Calculated properties

Task: estimate the HSE06@PBE result for boron phosphide (P$\bar{6}$m2, #187).
Answer: theoretical bandgap 1.05 eV
As measured, BP (F-43m) has a band gap of 2.0 eV (300 K).

Q: What does DFT-PBEsol give for ZnHg$_{4}$S$_{5}$ (I$\bar{4}$m2, #119) (remark: without LO-TO splitting)?
A: The maximum zone-center phonon frequency (no LO-TO splitting) is 281 1/cm.